DFT results

Crystal	Space group	System	Method	Remark	Theoretical electronic band gap [eV]	observed
LiYbAg2SbP	P3m1	superlattice with a 1 + 1 repeat	DFT (PBEsol)	-	0.0	-
YSiGe	I-4m2	superlattice with a 1 + 1 repeat	HSE06 hybrid DFT	-	0.0	-
Zn2SnGeAs4	I-4	1 + 1 superlattice	HSE06 hybrid DFT	doubtful: a label or description may not fit the structure that was computed	0.9	-
NaLiSc2S4	P3m1	superlattice with a 3 + 3 repeat	mBJ	-	2.3	-
chalcopyrite ZnSnAs2	I-42d	-	r2SCAN meta-GGA	-	0.3	band gap 0.7 eV (polycrystal, thermal gap from Arrhenius slope of high-temperature conductivity)
SnCdTe2	P6_3mc	-	HSE06 hybrid DFT	-	0.5	-
HfZrNi4Si4	Cmmm	superlattice with a 1 + 1 repeat	HSE06 hybrid DFT	-	0.0	-
Na2SrSeS	P-3m1	superlattice with a 4 + 4 repeat	HSE06 hybrid DFT	-	3.4	-
BaAuP	I-4m2	-	HSE12s	-	0.0	-
FeRuN4	P2_12_12	superlattice with a 2 + 2 repeat	r2SCAN meta-GGA	-	0.0	-
Nb4Se3S3	Pm	superlattice with a 1 + 1 repeat	HSE06 hybrid DFT	-	0.0	-
MoWCoNi	P4/mmm	superlattice with a 2 + 2 repeat	HSE06 hybrid DFT	-	0.0	-
CsLaS2	R-3m	-	PBEsol+SOC	-	2.3	-
rock-salt CaO	Fm-3m	-	GW (G₀W₀@r²SCAN)	-	6.1	band gap 7.0 eV
Rb2HfF4Br2	C2/m	-	rVV10	-	4.7	-
YSn	Cmcm	-	HISS	-	0.0	-
Ti2Mn	I4/mmm	-	DFT (PBEsol)	-	0.0	-
rutile-type CaBr2	P42/mnm	-	GW (G₀W₀@LDA)	-	6.7	-
TaMoC2	P-6m2	superlattice with a 4 + 4 repeat	DFT (PBEsol)	-	0.0	-
A-type Lu2O3	P-3m1	-	HSE06 hybrid DFT	-	5.5	Lu2O3 (Ia-3): band gap 5.79 eV (optical spectra)
Ga2TeSe	-	sheet, two layers, parallel, Se over a hollow	HSEsol	-	1.7	-
chalcopyrite ZnSiAs2	I-42d	-	M06-2X	-	3.8	band gap 1.7 eV (chalcopyrite, 300 K, direct)
AgAuAl2S4	P3m1	superlattice with a 1 + 1 repeat	DSH	-	2.7	-
VSe2H	-	freestanding sheet, bilayer, 180° twist, Se on top of H	PBEsol+DMFT	-	1.2	-